Calculated properties

AuInS2 in P42/m | DFT (LDA) (remark: doubtful: it relaxed to a cell whose proportions differ from the given one's by over 8%) | lowest optical phonon at the zone centre (negative if imaginary) 38.35 cm⁻¹
AuAgS4 in P2/c, biaxially strained by +1% in the (001) plane | B1WC | computed band gap 1.3 eV
LaVMnP2 in I-4m2 | DFT (PBEsol) | energy of formation -1.0 eV per atom
Sn2SiGe2 in R3m, +2.4% biaxial strain in the (0001) plane | BLYP | density of states within about 0.2 eV of the Fermi level 0.078 states/eV per atom
Hf2MoCd in P4/mmm | DFT (PBEsol) | volume 19 Å³ per atom
Fe3AlInSi3 in P-1 | DFT (r2SCAN) | volume 13 Å³ per atom
NaHg in Pm-3m, under 4 GPa pressure | DFT (LDA) (remark: doubtful: it includes the strain energy of another functional's geometry) | enthalpy relative to the Pmma structure 24.63 meV/atom
BaEu2Cu6Al3 in C2/m, biaxially strained by +2.4% in the (010) plane | DFT (PBEsol) | net moment 1.2 μB per atom
InGaB2P4 in P1 | PET-OMat-S (machine-learned potential) | longitudinal speed of sound in a polycrystal 6.582 km/s | transverse speed of sound in a polycrystal 3.753 km/s | elastic Debye temperature 483.2 K
Sn2NiF6 in P-3, spins antiparallel between neighbouring (0001) planes | B3LYP | net moment 0.0 μB per atom
Ag2CdGeSe3Te in Cm, uniaxial strain ε = -0.5% along [100] | MACE-MPA-0+D3(BJ) (machine-learned potential) | volume 27 Å³ per atom
Mn2N in P-31m | LDA (VWN) | density of states within about 0.2 eV of the Fermi level 0.884 states/eV per atom | spin polarisation near the Fermi level 9.59 % | largest spin moment on one atom 1.913 μB [observed: Mn2N (orthorhombic, Pbcn): ordered moment 1.6 μB (for Mn, 120 K)]
CSe2 in P63/mmc | r²SCAN+rVV10 | density of states within about 0.2 eV of the Fermi level 0.592 states/eV per atom | energy relative to the R-3c structure 976.8 meV/atom
rhombohedral perovskite LaCuO3 | AM05 | volume 11 Å³ per atom [observed: volume 11.54 Å³/atom (diffraction)]
In5AlP2As4 in P4mm, uniaxial strain ∥ [110]: +2%, transverse dimensions constant | WC | density of states within about 0.4 eV of the Fermi level 0.465 states/eV per atom
In2S3 in Pnma | rev-vdW-DF2 | volume 26 Å³ per atom [observed: In2S3 (R-3c): volume 21.83 Å³/atom (diffraction)]
NiBiNO in P4/nmm | DFT (PBEsol) | density of states within about 0.2 eV of the Fermi level 0.254 states/eV per atom
AgGe2Te3 in C2/c, biaxially strained by -1% in the (010) plane | DFT (r2SCAN) | volume 25 Å³ per atom
Ga4P3Bi in I-42m | DD-RSH-CAM | computed band gap 1.0 eV
Co10CuPd in P-6m2 | EAM (force field) | volume 12 Å³ per atom
PtSeS in P2/m, ordered, space group P2/m, 67% unlike pairs | r²SCAN+D3(BJ) | computed smallest direct gap 0.877 eV
SrNbB4 in P6/mmm | DFT (PBEsol) (remark: without LO-TO splitting) | top optical phonon 769 cm⁻¹
Hg4SSe2Te in R3m | DFT (r2SCAN) | lattice constant a 4.401 Å | lattice constant c 43.20 Å | density 7.700 g/cm³ | mean distance to the nearest neighbour 2.658 Å | shortest distance from Te to its first shell of neighbours 2.790 Å | longest distance from Te to its first shell of neighbours 2.833 Å
Ag2Zn3Ga3 in R32 | DFT (LDA) | energy of formation 0.0 eV per atom
Hf2GaC in R3m, at 4 GPa | DFT (r2SCAN) | lattice constant a 3.239 Å | lattice constant c 20.93 Å | density 11.50 g/cm³ | mean distance to the nearest neighbour 2.410 Å | shortest distance from Hf to its first shell of neighbours 2.229 Å | longest distance from Hf to its first shell of neighbours 2.267 Å
Cr4InTe8 in F-43m, ↑↑ spin arrangement | HSE12s | net moment 0.9 μB per atom
O1-NiO2, uniaxial strain ∥ [1-100]: +1.6%, transverse dimensions constant | r²SCAN+D3(BJ) | energy relative to the unstrained cell 2.994 meV/atom | uniaxial stress, positive in tension 6.090 GPa
Cd2Hg2Te3S in P1, uniaxial strain ε = -1% along [001] | PET-OMAD-S (machine-learned potential) | energy relative to the unstrained cell 0.189 meV/atom | uniaxial stress, positive in tension -0.186 GPa
SrLa2PbO6 in R-3 | DFT (r2SCAN) | elastic Debye temperature 331.0 K
FeNi5As in P4/mmm, under 7.5 GPa pressure | DFT (LDA) | density of states within about 0.2 eV of the Fermi level 0.560 states/eV per atom | spin polarisation near the Fermi level -25.65 % | largest spin moment on one atom 2.815 μB
MnCo2Pt9 in P4/mmm | optB88-vdW | net moment 0.8 μB per atom
NiAs-type NbS, initial structure: NiAs type | PET-MAD-S 1.6 (machine-learned potential) | elastic constant C44 158.2 GPa | Poisson's ratio (Hill average) 0.269 | longitudinal speed of sound in a polycrystal 6.560 km/s | transverse speed of sound in a polycrystal 3.686 km/s | elastic Debye temperature 488.0 K